First-principles data

* CuAlS2 (copper aluminum disulfide) (P-4m2, tetragonal): r2SCAN mean atomic volume 18 Å^3/atom; vs experiment: CuAlS2 (I-42d): volume = 18.57 Å³/atom (diffraction)
* Cd4Te3S (R3m, rhombohedral), neutral missing cadmium atom, Cd-rich: r2SCAN+rVV10 E_f 2.4 eV
* Li2SrGeS4 (I-42m): the study of doping limits (r2SCAN, against HSE06's band edges) n-type Fermi-level limit below E_C 0.68 eV
* ZnCdHg2Se4 (I-4, tetragonal): r2SCAN+rVV10 bulk elastic modulus 57 GPa
* Ca5Mg4N6 (C2/m), (601) surface: r2SCAN E_surf 0.9 J/m^2
* Sc4SeS4 (I4/m): r2SCAN rigidity modulus 56 GPa, Young's modulus 137 GPa
* Nb3LaO6 (P6_322, hexagonal): HSE06 computed electronic band gap 2.1 eV
* Cs3Bi2(PO4)3 (C2/c): r2SCAN density 5.52 g/cm³, ΔE vs. competing phases 32 meV atom⁻¹, atomization energy per atom 4.73 eV atom⁻¹
* Ca2BN2H (I4/mmm): r2SCAN0 ΔE_f -0.9 eV atom⁻¹
* BiIn2Te3 (P-3m1): r2SCAN+rVV10 net spin moment 0.0 μB per atom
* Cu24Ge7Sb (Imm2, orthorhombic): r2SCAN density 8.85 g/cm³, ΔE vs. competing phases 31 meV atom⁻¹, atomization energy per atom 3.82 eV atom⁻¹, DOS at E_F 0.25 per eV per atom
* BeZnTe2 (Pna2_1, orthorhombic): HSE06 computed minimum direct band gap 2.76 eV
* AlMg2CaSrLiN4 (P2/m, monoclinic): r2SCAN ion-clamped dielectric constant (r²SCAN) 5.06
* HgSi6O12 (Cmc2_1, orthorhombic): r2SCAN net spin moment 0.0 μB per atom
* PbHfB2O6 (R-3, rhombohedral): G0W0 from r2SCAN (with r2SCAN's spin-orbit coupling added) minimum vertical band gap from one-shot GW with spin-orbit coupling 5.95 eV, computed difference between the direct and fundamental band gaps (G0W0+SOC) 0.17 eV
* AlFe2Ta4 (P6/mmm, hexagonal): r2SCAN density 13.17 g/cm³, ΔE vs. competing phases 30 meV atom⁻¹, atomization energy per atom 6.55 eV atom⁻¹, DOS at E_F 0.60 per eV per atom